Simulation summary

We ran DD-r2SCANH with spin-orbit coupling on NaLiBa₂V₂O₈ (P-3m1) and found that its calculated VBM–CBM gap is 6.90 eV.
We ran evGW0 on Li₃OI (Pm-3m) and found that its calculated VBM–CBM gap is 6.41 eV.
We ran r²SCAN on Hf₂NiGa₈ (P4/mmm) and found that its calculated VBM–CBM gap is 0.00 eV.
We ran GGA-PBEsol on thorium ditelluride (ThTe₂) (P-3m1) and found that its calculated VBM–CBM gap is 1.33 eV.
We ran r²SCAN on BaMg₃PbBiF (P4/nmm) and found that its calculated VBM–CBM gap is 0.72 eV.
We ran HSE06 on Sc₂O₂Se (P6₃/mmc) and found that its calculated VBM–CBM gap is 2.18 eV.
When orthorhombic sodium metatantalate (Pnma) is calculated with G0W0 with spin-orbit coupling, the calculated VBM–CBM gap is 4.50 eV. Experimentally, it has a band gap of 4.0 eV (perovskite, powder, diffuse reflectance).
We ran HSE06 on KAcMo₂O₈ (I-4) and found that its calculated VBM–CBM gap is 5.17 eV.